DFT results

With DFT-PBEsol, we obtain for greenockite (CdS) (remark: without LO-TO splitting) a highest Γ-point phonon frequency of 298 cm-1. When CdS (F-43m) is measured, the highest zone-centre phonon is 246 cm⁻¹ (film, 4.1 nm, 100 K, in situ resonant Raman). With PET-MAD-S 1.6+D3(BJ) (machine-learned potential), we obtain for CdI2-type Se$_2$Sn ([1-100] axis strained uniaxially by +2%) a strain energy E$_s$ of 2.941 meV/atom and an applied uniaxial stress (σ > 0 for tension) of 1.752 GPa. Calculations on Ag3Sb (Pmm2) (+1.6% uniaxial strain along [100]) with DFT-PBE yield a DOS within ~0.2 eV of E$_F$ of 0.292 states/eV per atom and a ⟨v$_F$⟩ of 8.875 10⁵ m/s. With DFT-PBE, we obtain for rhombohedral Ba$_2$LaO$_6$Ta (R-3, #148) a formation enthalpy of -3.10 eV per atom.